| compound | symmetry | system | theory | remark | result | experimental value |
|---|---|---|---|---|---|---|
| M'-O4TaY | - | under biaxial strain of +2% in the (100) plane | r2SCAN | - | lowest optical phonon at the zone centre (negative if imaginary) 100.5 cm⁻¹; mean electronic relative permittivity 4.263; long-wavelength refractive index (mean over directions) 2.065 | - |
| hexagonal CHfSbTa | P6_3mc, #186 | - | HISS+SOC | - | calculated band gap 0.00 eV | - |
| Sr2ScTaO6 | P4/mmm | - | r2SCAN | without LO-TO splitting | highest zone-center phonon frequency 854 cm⁻¹ | - |
| Ti3Ge | Pm-3m | - | PBEsol | - | lowest optical phonon at the zone centre (negative if imaginary) 203.9 cm⁻¹ | - |
| GeS | R-3m | - | LDA | - | volume 19.9 Å³ per atom | GeS (Pnma): volume = 20.48 Å³/atom (diffraction) |
| hexagonal PbSiSn2 | P-6m2, #187 | - | HSE06 | - | volume 32.3 Å³ per atom | - |
| AlPd2Cu | Fm-3m | - | LDA | - | density of states within about 0.2 eV of the Fermi level 0.424 states/eV per atom; mean Fermi velocity 7.157 10⁵ m/s | - |
| SnS2 | Fd-3m | - | PBEsol | - | volume 23.2 Å³ per atom | - |
| TaSi5C6 | P3m1 | - | PET-OMat-S (machine-learned potential) | doubtful: the cell is unstable against strain in DFT | bulk modulus 202 GPa | - |
| tetragonal Ba3In2O6 | I4/mmm, #139 | (110) biaxial strain, ε_∥ = +2%, ε_⊥ = 0 | PBEsol | - | energy relative to the unstrained cell 9.376 meV/atom; mean in-plane stress, positive in tension 4.200 GPa | - |
| tetragonal GeSiV | I4mm, #107 | - | LDA | - | elastic Debye temperature 629.9 K | - |
| monoclinic LaNaSe4Sr2 | P2/m, #10 | cell parameters taken from NaSr2LaS4 | HSE06 | - | mean distance to the nearest neighbour 2.920 Å; mean distance from the Se site to its 6 nearest neighbours 2.976 Å | - |
| Au2AgPd3In2 | C222 | - | vdW-DF2 | - | volume 19.8 Å³ per atom | - |
| cubic AgCuInSc | F-43m, #216 | - | r2SCAN+rVV10 | - | density of states within about 0.2 eV of the Fermi level 0.356 states/eV per atom; mean Fermi velocity 6.300 10⁵ m/s | - |
| trigonal Cd2MgO8Zn5 | P3m1, #156 | - | SCAN0 | - | calculated smallest direct gap 2.694 eV | - |
| triclinic AsSSi | P-1, #2 | under uniaxial strain of -1.2% in the [100] direction | PET-MAD-S 1.6+D3(BJ) (machine-learned potential) | without LO-TO splitting | highest zone-center phonon frequency 525 cm⁻¹ | - |
| HgZnSe2 | Pmn21 | - | r2SCAN | doubtful | hole mass (harmonic mean over directions) 0.119 m_e | - |
| tetragonal NiSiSr | P4/nmm, #129 | - | WC | - | density of states within about 0.2 eV of the Fermi level 0.615 states/eV per atom | - |
| trigonal GeSi3 | P3m1, #156 | under biaxial strain of +2.4% in the (0001) plane | GFN1-xTB (tight binding) | - | volume 23.4 Å³ per atom | - |
| triclinic BrCdH | P1, #1 | - | PBEsol | - | calculated band gap 1.91 eV | - |
| Ti2PtIrCu2Al2 | P-4m2 | - | PBEsol | - | calculated band gap 0.00 eV | - |
| cubic AlTi | Fd-3m, #227 | - | LDA | doubtful | volume 15.3 Å³ per atom | - |
| tetragonal AgSbZn | P4/nmm, #129 | - | r2SCAN | - | density of states within about 0.2 eV of the Fermi level 0.322 states/eV per atom | - |
| orthorhombic SSeSi | Ima2, #46 | (010) biaxial strain, ε_∥ = +2%, ε_⊥ = 0 | r2SCAN+D3(BJ) | without LO-TO splitting | highest zone-center phonon frequency 577 cm⁻¹ | - |
| rhombohedral Cs3LiRb2Sb2 | R-3m, #166 | - | r2SCAN | - | volume 44.3 Å³ per atom | - |
| orthorhombic Bi4Ga5InNP | Pmm2, #25 | - | LDA | - | density of states within about 0.4 eV of the Fermi level 0.133 states/eV per atom | - |
| orthorhombic C3Ta2Ti | Immm, #71 | cell parameters taken from HfTa2C3 | PBEsol | - | lowest optical phonon at the zone centre (negative if imaginary) 122.1 cm⁻¹ | - |
| monoclinic Al3InP2Sb2 | Cm, #8 | under biaxial strain of -1% in the (001) plane | HSE06 | without LO-TO splitting | highest zone-center phonon frequency 439 cm⁻¹ | - |
| Bi2GeO5 | Cmc21 | - | SG4 | - | volume 14.4 Å³ per atom | volume = 14.46 Å³/atom (diffraction) |
| rhombohedral AlGa4PSb4 | R3m, #160 | - | SevenNet-0 (machine-learned potential) | - | volume 28.2 Å³ per atom | - |
| Ti2TaSn | Cmcm | - | r2SCAN | - | resistivity at 300 K 59.5 μΩ cm | - |
| Mg2Hg2SSe3 | P3m1 | - | PBEsol | - | lowest optical phonon at the zone centre (negative if imaginary) 19.73 cm⁻¹ | - |